First-principles data

Ti₂TaNbBi₂ in P4mm, (1+1) SL / MS-PBEl (remark: doubtful: it includes the strain energy of another functional's geometry) / heat of formation -0.01 eV atom⁻¹
ζ-Fe2N-type W₂C / MS2 (remark: doubtful: it includes the strain energy of another functional's geometry) / heat of formation 0.04 eV atom⁻¹; vs experiment: W2C (hexagonal): formation enthalpy -0.0912 eV/atom (298 K)
BaSe₂Te in P4̄2₁m / MACE-MPA-0 (machine-learned potential) / heat of formation -1.04 eV atom⁻¹
γ-TiAl in P4/mmm / PET-OMat-S (machine-learned potential) / heat of formation -0.41 eV atom⁻¹; vs experiment: formation enthalpy -72.7 kJ/mol